First-principles data

[DD-r²SCANH] gallium nitride (GaN), +3% biaxial strain parallel to (112̄0), zero out-of-plane strain: calculated minimum direct band gap = 3.029 eV [experiment: unstrained GaN (2H, P63mc): band gap 3.4 eV]
[r2SCAN meta-GGA] cubic strontium fluoride (Fm3̄m): average volume per atom = 16 Å³/atom [experiment: volume 15.54 Å³/atom (diffraction)]